Computed values

Crystal & Symmetry & Case & Functional & Remark & Result & experimental value \\
\hline
Mg1 O6 Zn5 & P31m & - & r²SCAN+D4 & - & electron effective mass 0.23 m_0 & - \\
Ga2 Ta1 V1 & Amm2 & (001) in-plane biaxial strain of +0.8% & rev-vdW-DF2 & - & theoretical electronic band gap 0.00 eV & - \\
Hg2SeTe & R3m & +1.5% biaxial strain in the (11-20) plane & PET-OMat-S (machine-learned potential) & - & mean atomic volume 34.5 Å^3/atom & - \\
wurtzite-kesterite Ag$_{2}$ZnSiS$_{4}$ & - & ε_[001] = -1%, uniaxial & DFT (r2SCAN) & - & wavenumber of the lowest-lying optical phonon at the Brillouin zone centre (negative if imaginary) 34.28 cm-1 & - \\
hexagonal La2O3 & P-3m1 & - & DFT (r2SCAN) & without LO-TO splitting & maximum zone-center phonon frequency (no LO-TO splitting) 441 cm-1 & highest zone-centre phonon = 408 cm⁻¹ (single crystal, Raman spectroscopy) \\
silicon tetrabromide (SiBr$_{4}$) & I$\bar{4}$3m & - & CHGNet 0.3.0+D3(BJ) (machine-learned potential) & - & mean atomic volume 36.5 Å^3/atom & SiBr4 (P21/c): volume = 33.91 Å³/atom (147 K, diffraction) \\
Ti4Ru & I4/m & - & r²SCAN+SOC & doubtful: it includes the strain energy of another functional's geometry & ΔH$_{f}$ -0.34 eV/atom & - \\
hcp Au & P63/mmc & +1% uniaxial strain along [11-20] & DFT (r2SCAN) & - & wavenumber of the lowest-lying optical phonon at the Brillouin zone centre (negative if imaginary) 33.46 cm-1 & - \\
Hf1 Mn2 O6 & P$\bar{3}$1m & - & PBEsol+U & not the ground state & theoretical electronic band gap 1.62 eV & - \\
F3 In1 Zn1 & Pm$\bar{3}$m & - & DFT (LDA) & - & electron effective mass 0.44 m_0 & - \\
zinc sulphide (ZnS) & P6$_{3}$mc & - & SevenNet-0 (machine-learned potential) & - & mean atomic volume 20.2 Å^3/atom & volume = 19.78 Å³/atom (16-layer polytype, diffraction) \\
Mg3 S1 Te3 Zn1 & Pmm2 & - & SevenNet-0 (machine-learned potential) & - & mean atomic volume 30.0 Å^3/atom & - \\
Al4 Sc1 Zr1 & F$\bar{4}$3m & - & DFT (PBEsol) & - & near-Fermi-level density of states (DOS, window half-width ≈ 0.2 eV) 0.399 states/eV per atom; Drude ħω_p (rms average over x, y and z) 2.666 eV; directionally averaged resistivity–mean free path product 26.13 10⁻¹⁶ Ω m² & - \\
Ga5 In1 Sb6 & R3 & (0001) in-plane biaxial strain of -2% & GW (G0W0 from r²SCAN) & - & theoretical lowest direct band-gap energy E$_{dir}$ 0.716 eV & - \\
lithium thiogallate (LiGaS$_{2}$) & I$\bar{4}$2d & at the lattice parameters of LiAlS$_{2}$ & hybrid DFT (HSE06) & - & theoretical electronic band gap 4.29 eV & unstrained LiGaS2 (Pna21): band gap = 4.15 eV \\
Cd2Sn2P3Sb & C2 & - & DFT (r2SCAN) & - & electron effective mass 0.04 m_0 & - \\
Ba2 Cu1 Pd1 & R3m & - & SevenNet-0 (machine-learned potential) & - & C$_{11}$ 28.86 GPa; C$_{12}$ 17.51 GPa; C$_{13}$ -0.03 GPa; C$_{33}$ -0.14 GPa; C$_{44}$ -0.04 GPa & - \\
Cu1 In1 Se4 Si1 & I$\bar{4}$ & - & DFT (r2SCAN) & - & theoretical lowest direct band-gap energy E$_{dir}$ 1.416 eV & - \\
Al1 C1 W2 & P6$_{3}$/mmc & - & DFT (PBEsol) & - & ΔH$_{f}$ -0.03 eV/atom & - \\
Hf1 O6 Si1 Sn2 & R3 & - & DFT (PBEsol) & - & harmonic mean of the directional hole effective masses 0.458 m_0 & - \\
Mg7Ga & Fm-3m & - & DFT (PBEsol) & - & wavenumber of the lowest-lying optical phonon at the Brillouin zone centre (negative if imaginary) 85.31 cm-1; λ 0.411; electronic mean free path at T = 300 K 13.32 nm & - \\
ZrTi & P-3m1 & 4 + 4 superlattice & DFT (PBEsol) & - & mean atomic volume 19.6 Å^3/atom & - \\
Al1 B2 N3 & P3m1 & uniaxial ε_[11$\bar{2}$0] = +1%, ε$_{⊥}$ = 0 & HSE06+BSE & - & n at 589 nm including e–h interaction 2.263 & - \\
tantalum diphosphide (TaP$_{2}$) & C2/m & - & hybrid DFT (HSE06) & - & ΔH$_{f}$ -0.82 eV/atom & - \\